| crystal | space group | system | method | mean atomic volume [Å³/atom] | measured |
|---|---|---|---|---|---|
| SiO2 | Cc | -0.75% biaxial strain in the (001) plane | r2SCAN meta-GGA | 14.8 | unstrained SiO2 (Cc): volume 14.74 Å³/atom (diffraction) |
| Cu2HPS4 | P1 | - | SevenNet-0 (machine-learned potential) | 17.1 | - |
| Ti6RuPd | Pm-3 | - | HSE12s | 15.6 | - |
| Ag5Au2 | I4/mmm | ε_biax = +2% in the (100) plane | SevenNet-l3i5 (machine-learned potential) | 18.3 | - |